First-principles data

formula & space group & system & method & remark & result & measured \\
\hline
NiTi₂ & I4/mcm, no. 140 & - & r2SCAN & - & formation energy -0.27 eV atom⁻¹ & NiTi2 (Fd-3m): formation enthalpy = -80.4 kJ/mol (298 K) \\
Ag₂Sn₂SrZr & R3m, no. 160 & - & rev-vdW-DF2 & - & V/N 25.6 Å^3/atom & - \\
wurtzite silicon carbide & - & started as wurtzite & PBEsol & - & calculated lowest direct bandgap 3.841 eV & SiC (3C, F-43m): smallest direct gap = 5.8 eV (X5v-X1c critical point transition, assigned with band calculation, reflectivity) \\
ZnHfF6 & Fm-3m & -3.6% biaxial strain in the (110) plane, other dimensions held & PBE & - & average in-plane normal stress (+ tensile, − compressive) -8.206 GPa & - \\
Fe5Co6Pt2Ni & P4mm & - & optB88-vdW & - & density of electronic states g(E) within roughly 0.4 eV on either side of the Fermi level 0.916 states/eV per atom; spin polarization near the Fermi level -47.34 %; largest local magnetic moment (spin contribution) 2.690 Bohr magnetons & - \\
MgCl₂ (magnesium dichloride) & Pnnm, no. 58 & - & PBEsol & without LO-TO splitting & highest-frequency Γ mode without LO–TO splitting 319 cm⁻¹ & - \\
SbVAs2F2 & P-6m2 & -4.5% biaxial strain in the (0001) plane, other dimensions held & vdW-DF-cx & - & density of electronic states g(E) within roughly 0.2 eV on either side of the Fermi level 0.431 states/eV per atom & - \\
vacancy-ordered double perovskite cesium hexaiodoplatinate & - & +2.4% biaxial strain in the (111) plane & PBEsol & - & effective mass of electrons 0.36 m₀ & - \\
KO₆YZr₂ & P4/mmm, no. 123 & - & PBE & doubtful & effective mass of electrons 0.54 m₀ & - \\
O₅TaV & Pnma, no. 62 & - & r2SCAN & - & magnetization M 0.00 Bohr magnetons per atom & - \\
ordered CoGe₀.₅Si₀.₅ & P2₁, no. 4 & - & HSE06 & doubtful: the step to a band edge, which was taken from another method's bands, may not hold here & calculated energy gap 0.00 eV & - \\
sellaite (magnesium fluoride) & - & +1% biaxial strain in the (001) plane, other dimensions held & PBE+D3(BJ) & - & total energy per atom referenced to zero strain 0.899 meV atom⁻¹; average in-plane normal stress (+ tensile, − compressive) 2.119 GPa & - \\
Ba₃IrMn₂O₉ & R3m, no. 160 & - & PET-OMat-S (machine-learned potential) & - & V/N 14.4 Å^3/atom & - \\
InLaPt₄ & F-43m, no. 216 & +0.5% biaxial strain in the (001) plane & MACE-MPA-0 (machine-learned potential) & - & V/N 19.4 Å^3/atom & - \\
HfN₆Nb₅ & Cmmm, no. 65 & - & SCAN & doubtful: it includes the strain energy of another functional's geometry & formation energy -1.29 eV atom⁻¹ & - \\
TiSiO₄ (titanium orthosilicate) & F-43m, no. 216 & +0.75% biaxial strain in the (001) plane & LDA+U & - & V/N 20.6 Å^3/atom & - \\
GeSi5N8 & F-43m & - & PBEsol & - & V/N 8.5 Å^3/atom & - \\
wurtzite ZnSe & P63mc & -3% biaxial strain in the (0001) plane & PET-MAD-S 1.6 (machine-learned potential) & - & V/N 21.8 Å^3/atom & unstrained ZnSe (P63mc): volume = 22.39 Å³/atom (diffraction) \\
Ca₄O₅Zn & I4/m, no. 87 & - & PBE & - & crystal density 3.796 g cm⁻³; mean NN distance 2.309 Å; a-axis lattice constant 7.476 Å; lattice parameter c 4.785 Å; average distance from the Ca site to its 6 nearest neighbors 2.388 Å & - \\
Ag₂O₅Si₂ & P2, no. 3 & - & HSE06@PBE & - & calculated energy gap 2.74 eV & - \\
Co3NiSi8 & R-3m & +2% biaxial strain in the (10-10) plane & PET-OMat-S (machine-learned potential) & - & total energy per atom referenced to zero strain 7.306 meV atom⁻¹; average in-plane normal stress (+ tensile, − compressive) 4.283 GPa & - \\
MnP-type chromium monophosphide & - & +0.75% biaxial strain in the (001) plane & PBEsol & - & calculated energy gap 0.00 eV & - \\
hexagonal boron nitride & - & +1% uniaxial strain along [1-100] & rev-vdW-DF2 & - & total energy per atom referenced to zero strain 2.234 meV atom⁻¹; stress along the uniaxial loading direction (positive for tension) 8.226 GPa & - \\
rutile nickel difluoride & - & -1.2% biaxial strain in the (001) plane & PBE+U & - & magnetization M 0.00 Bohr magnetons per atom & - \\